MgScAlO4 (space group #74) was studied in DFT (PBEsol), where its isotropic average of the lattice thermal conductivity tensor at room temperature equals 21.07 W m-1 K-1 and its isotropic average of the lattice thermal conductivity tensor at room temperature in the absence of isotopic disorder equals 21.21 W m-1 K-1. In experiments on MgScAlO4 (R-3m), the thermal conductivity is 6.2 W/(m K) (295 K, dc heated bar).
Within DFT (PBEsol), Cd2SeS (space group #115) (4 + 4 superlattice) (remark: doubtful: the k-mesh, or the interpolation on it, may be too coarse) is found to have an isotropic average of the lattice thermal conductivity tensor at room temperature of 6.092 W m-1 K-1, a lattice thermal conductivity κ_L along c at room temperature of 5.674 W m-1 K-1 and an isotropic average of the lattice thermal conductivity tensor at room temperature in the absence of isotopic disorder of 6.251 W m-1 K-1.
Within PET-MAD-S 1.6 (machine-learned potential), magnesium selenide (space group #136) is found to have an isotropic average of the lattice thermal conductivity tensor at room temperature of 9.537 W m-1 K-1, a 300 K lattice thermal conductivity (LTC) transverse to the c axis of 8.476 W m-1 K-1, a lattice thermal conductivity κ_L along c at room temperature of 11.66 W m-1 K-1 and an isotropic average of the lattice thermal conductivity tensor at room temperature in the absence of isotopic disorder of 9.984 W m-1 K-1.
wurtzite indium(III) arsenide (space group #186) was studied in PET-OMAD-S (machine-learned potential), where its isotropic average of the lattice thermal conductivity tensor at room temperature equals 18.41 W m-1 K-1, its 300 K lattice thermal conductivity (LTC) transverse to the c axis equals 17.61 W m-1 K-1, its lattice thermal conductivity κ_L along c at room temperature equals 20.00 W m-1 K-1 and its isotropic average of the lattice thermal conductivity tensor at room temperature in the absence of isotopic disorder equals 18.43 W m-1 K-1. In experiments on InAs (P63mc), the thermal conductivity is 14 W/(m K) (nanostructure, 70 nm, along c, 295 K, 3-omega on suspended single nanowires).
MgZnO2 (space group #65) (+0.75% biaxial strain in the (001) plane) was studied in r2SCAN meta-GGA, where its isotropic average of the lattice thermal conductivity tensor at room temperature equals 28.86 W m-1 K-1 and its isotropic average of the lattice thermal conductivity tensor at room temperature in the absence of isotopic disorder equals 30.62 W m-1 K-1.
Within PET-OMat-S (machine-learned potential), Al3P2As (space group #119) (+0.5% biaxial strain in the (110) plane) is found to have an isotropic average of the lattice thermal conductivity tensor at room temperature of 43.01 W m-1 K-1, a 300 K lattice thermal conductivity (LTC) transverse to the c axis of 48.92 W m-1 K-1, a lattice thermal conductivity κ_L along c at room temperature of 31.18 W m-1 K-1 and an isotropic average of the lattice thermal conductivity tensor at room temperature in the absence of isotopic disorder of 43.01 W m-1 K-1.
HfSeS (space group #164) (2 + 2 superlattice) was studied in PET-OMAD-S+D3(BJ) (machine-learned potential), where its isotropic average of the lattice thermal conductivity tensor at room temperature equals 8.410 W m-1 K-1, its 300 K lattice thermal conductivity (LTC) transverse to the c axis equals 11.39 W m-1 K-1, its lattice thermal conductivity κ_L along c at room temperature equals 2.455 W m-1 K-1 and its isotropic average of the lattice thermal conductivity tensor at room temperature in the absence of isotopic disorder equals 8.521 W m-1 K-1.
Within PET-OMAD-S+D3(BJ) (machine-learned potential), 4H-tin(IV) sulfide (space group #186) (at 6 GPa) is found to have an isotropic average of the lattice thermal conductivity tensor at room temperature of 13.54 W m-1 K-1, a 300 K lattice thermal conductivity (LTC) transverse to the c axis of 16.96 W m-1 K-1, a lattice thermal conductivity κ_L along c at room temperature of 6.686 W m-1 K-1 and an isotropic average of the lattice thermal conductivity tensor at room temperature in the absence of isotopic disorder of 14.21 W m-1 K-1. Experiment gives SnS2 (P-3m1) a thermal conductivity of 3.45 W/(m K) (nanostructure, 16 nm, in the basal plane, 295 K, microfabricated thermoelectric measurement platform).
3R-molybdenum diselenide (-0.8% uniaxial strain along [0001]) was studied in PET-MAD-S 1.6+D3(BJ) (machine-learned potential), where its isotropic average of the lattice thermal conductivity tensor at room temperature equals 40.87 W m-1 K-1, its 300 K lattice thermal conductivity (LTC) transverse to the c axis equals 60.02 W m-1 K-1, its lattice thermal conductivity κ_L along c at room temperature equals 2.572 W m-1 K-1 and its isotropic average of the lattice thermal conductivity tensor at room temperature in the absence of isotopic disorder equals 45.38 W m-1 K-1. Experimentally, unstrained MoSe2 (P63/mmc) has a thermal conductivity of 2.5 W/(m K) (along c, 295 K, time-domain thermoreflectance) and a thermal conductivity of 30 W/(m K) (in the basal plane, 295 K, frequency-domain magneto-optical Kerr effect).
Within PET-MAD-S 1.6 (machine-learned potential), Ag2InGaSe4 (space group I-4) is found to have an isotropic average of the lattice thermal conductivity tensor at room temperature of 0.837 W m-1 K-1, a 300 K lattice thermal conductivity (LTC) transverse to the c axis of 0.879 W m-1 K-1, a lattice thermal conductivity κ_L along c at room temperature of 0.752 W m-1 K-1 and an isotropic average of the lattice thermal conductivity tensor at room temperature in the absence of isotopic disorder of 0.839 W m-1 K-1.
In2TeS (space group #31) (+1.2% uniaxial strain along [001]) was studied in PET-OMAD-S (machine-learned potential), where its isotropic average of the lattice thermal conductivity tensor at room temperature equals 1.649 W m-1 K-1 and its isotropic average of the lattice thermal conductivity tensor at room temperature in the absence of isotopic disorder equals 1.655 W m-1 K-1.
Within DFT (PBEsol), c-boron phosphide is found to have an isotropic average of the lattice thermal conductivity tensor at room temperature of 501.6 W m-1 K-1 and an isotropic average of the lattice thermal conductivity tensor at room temperature in the absence of isotopic disorder of 562.0 W m-1 K-1. In experiments on it, the thermal conductivity is 350 W/(m K) (300 K).
Within r2SCAN meta-GGA, Hg4CdS5 (space group #160) (remark: doubtful) is found to have an isotropic average of the lattice thermal conductivity tensor at room temperature of 0.837 W m-1 K-1, a lattice thermal conductivity κ_L along c at room temperature of 0.569 W m-1 K-1 and an isotropic average of the lattice thermal conductivity tensor at room temperature in the absence of isotopic disorder of 0.841 W m-1 K-1.
silver aluminum diselenide (space group #84) was studied in r2SCAN meta-GGA (remark: doubtful: two programs disagree under PBEsol), where its isotropic average of the lattice thermal conductivity tensor at room temperature equals 2.342 W m-1 K-1, its 300 K lattice thermal conductivity (LTC) transverse to the c axis equals 1.186 W m-1 K-1, its lattice thermal conductivity κ_L along c at room temperature equals 4.652 W m-1 K-1 and its isotropic average of the lattice thermal conductivity tensor at room temperature in the absence of isotopic disorder equals 2.387 W m-1 K-1.
Within PET-OMAD-S (machine-learned potential), fluorite-type barium fluoride (-2% biaxial strain in the (001) plane) is found to have an isotropic average of the lattice thermal conductivity tensor at room temperature of 7.002 W m-1 K-1, a 300 K lattice thermal conductivity (LTC) transverse to the c axis of 6.944 W m-1 K-1, a lattice thermal conductivity κ_L along c at room temperature of 7.116 W m-1 K-1 and an isotropic average of the lattice thermal conductivity tensor at room temperature in the absence of isotopic disorder of 7.020 W m-1 K-1. Measurements on unstrained BaF2 (Fm-3m) find a thermal conductivity of 11.7 W/(m K). Measurements on unstrained BaF2 (fluorite, Fm-3m) find a thermal conductivity of 11.72 W/(m K) (single crystal, 286 K).
chalcopyrite ZnSnP2 (space group I-42d) was studied in PET-OMat-S+D3(BJ) (machine-learned potential), where its isotropic average of the lattice thermal conductivity tensor at room temperature equals 39.21 W m-1 K-1, its 300 K lattice thermal conductivity (LTC) transverse to the c axis equals 39.16 W m-1 K-1, its lattice thermal conductivity κ_L along c at room temperature equals 39.31 W m-1 K-1 and its isotropic average of the lattice thermal conductivity tensor at room temperature in the absence of isotopic disorder equals 45.27 W m-1 K-1. As measured, it has a thermal conductivity of 4.2 W/(m K) (polycrystal, 300 K, flash thermal diffusivity).
Hf3ZrS8 (space group C2/m) was studied in PET-OMAD-S+D3(BJ) (machine-learned potential), where its isotropic average of the lattice thermal conductivity tensor at room temperature equals 3.340 W m-1 K-1 and its isotropic average of the lattice thermal conductivity tensor at room temperature in the absence of isotopic disorder equals 3.355 W m-1 K-1.
K6OTe2 (space group P-3m1) was studied in r2SCAN meta-GGA, where its isotropic average of the lattice thermal conductivity tensor at room temperature equals 0.817 W m-1 K-1, its 300 K lattice thermal conductivity (LTC) transverse to the c axis equals 0.802 W m-1 K-1, its lattice thermal conductivity κ_L along c at room temperature equals 0.848 W m-1 K-1 and its isotropic average of the lattice thermal conductivity tensor at room temperature in the absence of isotopic disorder equals 0.819 W m-1 K-1.
β-HgS (space group F-43m) was studied in DFT (PBEsol) (remark: doubtful: two programs disagree under PBEsol), where its isotropic average of the lattice thermal conductivity tensor at room temperature equals 1.667 W m-1 K-1 and its isotropic average of the lattice thermal conductivity tensor at room temperature in the absence of isotopic disorder equals 1.672 W m-1 K-1.
Within PET-OMat-S (machine-learned potential), MgZn2Se2Te (space group Cm) is found to have an isotropic average of the lattice thermal conductivity tensor at room temperature of 8.725 W m-1 K-1 and an isotropic average of the lattice thermal conductivity tensor at room temperature in the absence of isotopic disorder of 9.015 W m-1 K-1.
ilmenite-type zinc metagermanate (space group #148) was studied in PET-OMAD-S (machine-learned potential), where its isotropic average of the lattice thermal conductivity tensor at room temperature equals 8.524 W m-1 K-1, its 300 K lattice thermal conductivity (LTC) transverse to the c axis equals 9.469 W m-1 K-1, its lattice thermal conductivity κ_L along c at room temperature equals 6.633 W m-1 K-1 and its isotropic average of the lattice thermal conductivity tensor at room temperature in the absence of isotopic disorder equals 8.694 W m-1 K-1.
ferroelectric LiNbO3 (space group R3c) (at 3 GPa) was studied in PET-OMat-S (machine-learned potential), where its isotropic average of the lattice thermal conductivity tensor at room temperature equals 4.499 W m-1 K-1, its 300 K lattice thermal conductivity (LTC) transverse to the c axis equals 4.003 W m-1 K-1, its lattice thermal conductivity κ_L along c at room temperature equals 5.489 W m-1 K-1 and its isotropic average of the lattice thermal conductivity tensor at room temperature in the absence of isotopic disorder equals 4.508 W m-1 K-1. In experiments on LiNbO3 (R3c) at ambient pressure, the thermal conductivity is 4.18 W/(m K), the thermal conductivity is 4.5 W/(m K) (single crystal, in the basal plane, 300 K) and the thermal conductivity is 4.4 W/(m K) (single crystal, along c, 300 K).
Within PET-OMat-S (machine-learned potential), CaZn2P2 (space group #164) is found to have an isotropic average of the lattice thermal conductivity tensor at room temperature of 4.987 W m-1 K-1, a 300 K lattice thermal conductivity (LTC) transverse to the c axis of 5.475 W m-1 K-1, a lattice thermal conductivity κ_L along c at room temperature of 4.010 W m-1 K-1 and an isotropic average of the lattice thermal conductivity tensor at room temperature in the absence of isotopic disorder of 5.118 W m-1 K-1. In the lab, it shows a thermal conductivity of 3.3 W/(m K) (295 K, experimental lattice thermal conductivity).
Within PET-OMat-S (machine-learned potential), HgTe (space group F-43m) (+0.5% biaxial strain in the (110) plane) is found to have an isotropic average of the lattice thermal conductivity tensor at room temperature of 1.665 W m-1 K-1 and an isotropic average of the lattice thermal conductivity tensor at room temperature in the absence of isotopic disorder of 1.669 W m-1 K-1. As measured, HgTe (F-43m) has a thermal conductivity of 2 W/(m K) (298 K, undoped).
Within r2SCAN meta-GGA, BN (space group F-43m) is found to have an isotropic average of the lattice thermal conductivity tensor at room temperature of 819.3 W m-1 K-1 and an isotropic average of the lattice thermal conductivity tensor at room temperature in the absence of isotopic disorder of 1820 W m-1 K-1. Experiment gives it a thermal conductivity of 6 W/(cm K) (cubic, 300 K).
Within PET-OMAD-S (machine-learned potential), theta-aluminium oxide (at 6 GPa) is found to have an isotropic average of the lattice thermal conductivity tensor at room temperature of 41.25 W m-1 K-1 and an isotropic average of the lattice thermal conductivity tensor at room temperature in the absence of isotopic disorder of 41.34 W m-1 K-1. Experimentally, Al2O3 (α, R-3c) at ambient pressure has a thermal conductivity of 35 W/(m K) (ceramic, 273 K).
Zn2SeS (space group #115) (3 + 3 superlattice) was studied in r2SCAN meta-GGA (remark: doubtful), where its isotropic average of the lattice thermal conductivity tensor at room temperature equals 14.43 W m-1 K-1.
MgCdZnO3 (space group P3m1) (at 5 GPa) was studied in PET-MAD-S 1.6 (machine-learned potential), where its isotropic average of the lattice thermal conductivity tensor at room temperature equals 15.91 W m-1 K-1, its 300 K lattice thermal conductivity (LTC) transverse to the c axis equals 20.52 W m-1 K-1, its lattice thermal conductivity κ_L along c at room temperature equals 6.708 W m-1 K-1 and its isotropic average of the lattice thermal conductivity tensor at room temperature in the absence of isotopic disorder equals 16.87 W m-1 K-1.
MgZn2WN4 (space group #121) was studied in r2SCAN meta-GGA, where its isotropic average of the lattice thermal conductivity tensor at room temperature equals 38.40 W m-1 K-1, its 300 K lattice thermal conductivity (LTC) transverse to the c axis equals 37.26 W m-1 K-1, its lattice thermal conductivity κ_L along c at room temperature equals 40.68 W m-1 K-1 and its isotropic average of the lattice thermal conductivity tensor at room temperature in the absence of isotopic disorder equals 40.19 W m-1 K-1.
Within r2SCAN meta-GGA, TiGeO4 (space group #119) (remark: doubtful: two programs disagree under PBEsol) is found to have an isotropic average of the lattice thermal conductivity tensor at room temperature of 22.51 W m-1 K-1, a 300 K lattice thermal conductivity (LTC) transverse to the c axis of 24.90 W m-1 K-1, a lattice thermal conductivity κ_L along c at room temperature of 17.73 W m-1 K-1 and an isotropic average of the lattice thermal conductivity tensor at room temperature in the absence of isotopic disorder of 22.92 W m-1 K-1.
Mg4CdZnO6 (space group #164) (-0.8% uniaxial strain along [0001]) was studied in DFT (PBEsol) (remark: doubtful: the result may have an error that comes from the set-up or the analysis), where its isotropic average of the lattice thermal conductivity tensor at room temperature equals 8.724 W m-1 K-1, its lattice thermal conductivity κ_L along c at room temperature equals 5.164 W m-1 K-1 and its isotropic average of the lattice thermal conductivity tensor at room temperature in the absence of isotopic disorder equals 8.984 W m-1 K-1.
Within PET-OMat-S+D3(BJ) (machine-learned potential), AlGaN2 (space group P3m1) (1 + 1 superlattice) is found to have an isotropic average of the lattice thermal conductivity tensor at room temperature of 178.5 W m-1 K-1, a 300 K lattice thermal conductivity (LTC) transverse to the c axis of 200.2 W m-1 K-1, a lattice thermal conductivity κ_L along c at room temperature of 135.1 W m-1 K-1 and an isotropic average of the lattice thermal conductivity tensor at room temperature in the absence of isotopic disorder of 193.2 W m-1 K-1.